Computed values

CoGa4 (100) surface (space group Im-3m), a half layer of Co termination above 4 Ga
functional: r2SCAN
work function: 4.34 eV

ZrSnF6 (001) surface (space group P2/c), F termination above F and F
functional: r2SCAN+rVV10
tensile surface stress averaged over directions: 0.9 N/m

ZnCN2 (space group I-42d), Cr on Zn's site
functional: HSE06
emission width at 300 K (electron capture at charge +1): 0.72 eV

tialite (aluminum titanate), Si_Al, in the growth that favours it most
functional: r2SCAN with HSE06 band edges
remark: further charges may be stable
formation energy with Fermi level at valence band top (charge +1): -2.89 eV
formation energy with Fermi level at valence band top (charge 0): 0.87 eV

BiSb7Te12 (space group C2/m), N_Te, site 8j at 0.03 0.38 0.35
functional: r2SCAN+rVV10 with HSE06 band edges
transition level above valence band (0/-1): 0.00 eV
transition level below conduction band (0/-1): 0.48 eV

Sc5GeS4 (space group I4/m), migration of the S interstitial, path: the easiest that leads in all three directions
functional: r2SCAN on a learned potential's paths
migration barrier in all three directions: 0.50 eV

dysprosium chromate zircon
functional: r2SCAN
volume: 13.1 Å³/atom
experimental value: volume = 13.34 Å³/atom (diffraction)

BaPdSn (100) surface (space group P2_1/c), Ba termination above Sn
functional: r2SCAN
tensile surface stress averaged over directions: 0.6 N/m

SrCaPd2Zn (space group Imm2), (101) surface, ending in half a plane of Zn over Ca
functional: r2SCAN
work function: 2.88 eV

ScCrS3 (space group R-3), (0001) surface, ending in Sc over 3 S
functional: r2SCAN
filled surface states above valence top: 0.47 eV
tensile surface stress averaged over directions: 1.3 N/m

C14H12Br2N2Pb (20-1) surface (space group C2/c), Br (out of HBr) termination above H, H, H (out of HBr), PbC14N2H6, HBr, H, H, H, H, HBr and PbC14N2H6, from the bulk band edges
functional: r2SCAN+rVV10
electron affinity: 3.90 eV

Ba3In2P4 (space group C2/c), Ba_In
functional: HSE06
transition level above valence band (+1/-1): 0.70 eV
transition level below conduction band (+1/-1): 1.12 eV

8H-silicon carbide, Al_C, site 2b at 1/3 2/3 0.22
functional: HSE06
remark: further charges may be stable
transition level above valence band (0/-1): 1.87 eV
transition level below conduction band (0/-1): 0.79 eV
experimental value: SiC (6H, P63mc): defect level above the valence band = 0.27 eV (for Al, acceptor, Hall analysis); SiC (phase not stated, 4-layer polytype): defect level above the valence band = 200 meV (for Al, acceptor, approximate, same for the 3C, 4H and 6H polytypes, Hall effect)

zincblende gallium arsenide, V_Ga-Si_Ga
functional: HSE06
net spin moment (charge -1): 1 μB
net spin moment (charge -2): 0 μB

InSe3 (space group P1), Cl_Se, site 1a at 0.56 0.9 0.86, in the growth that favours it most
functional: r2SCAN+rVV10 with HSE06 band edges
formation energy with Fermi level at valence band top (charge +1): 0.31 eV
formation energy with Fermi level at valence band top (charge 0): 1.42 eV
formation energy with Fermi level at valence band top (charge -1): 2.25 eV

germanium monosulfide (space group P2_1/m), Ga_Ge
functional: r2SCAN+rVV10 with HSE06 band edges
remark: The perfect crystal gains by a distortion that a defect or a carrier set off in another calculation, so it is probably unstable at 0 K, and these numbers are for the undistorted form
transition level above valence band (0/-1): 0.05 eV
transition level below conduction band (0/-1): 0.42 eV

huntite-type neodymium gallium borate, Ga_Nd
functional: r2SCAN with HSE06 band edges
remark: further charges may be stable; 4f levels left out
transition level above valence band (0/-2): 4.44 eV
transition level below conduction band (0/-2): 2.20 eV

C26H22Bi2Br6S4 (space group P-1), (-113) surface, ending in Br (out of H4Br) over H, H2S, 4 H (out of H4Br) and 2 C
functional: r2SCAN+rVV10
filled surface states above valence top: 0.44 eV
empty surface states below conduction bottom: 0.21 eV
tensile surface stress averaged over directions: 0.1 N/m

Sr2Si2Se5 (space group P2_1/c), V_Se, site 4e at 0.09 0.08 0.94
functional: r2SCAN+rVV10 with HSE06 band edges
remark: further charges may be stable
emission width at 300 K (electron capture at charge +2): 0.52 eV

TiCrAs2 (space group P-3m1), (0001) surface, ending in 2 Cr over As and, on the other side, ending in As over As and 2 Ti
functional: r2SCAN
mean surface energy: 1.76 J/m²
mean tensile surface stress averaged over directions: 0.1 N/m

Ta3SeBr7 (space group P3m1)
functional: r2SCAN+rVV10
exfoliation energy: 17.0 meV/Å²
exfoliation energy: 67 meV/atom
layer step in vacuum level: 0.83 eV
layer thickness between outermost nuclei: 3.62 Å
layer strain when freed: 0.0 %

2H-CuInO2 (space group P63/mmc), In on Cu's site, in the growth that favours it most
functional: r2SCAN with HSE06 band edges
remark: further charges may be stable
formation energy with Fermi level in mid gap: 2.11 eV

Ba2TiSnO6 (space group Fm-3m), K_Ba
functional: r2SCAN with HSE06 band edges
remark: further charges may be stable
zero phonon line (electron capture at charge 0): 4.02 eV
relaxation energy (electron capture at charge 0): 0.78 eV
mean phonon energy (electron capture at charge 0): 56 meV
lower bound on the Huang Rhys factor (electron capture at charge 0): 13.9
classical barrier to nonradiative capture (electron capture at charge 0): 3.35 eV
emission peak if radiative (electron capture at charge 0): 3.24 eV

PbSe0.889S0.111 (space group Fm-3m), random alloy
functional: HSE06
computed band gap: 0.73 eV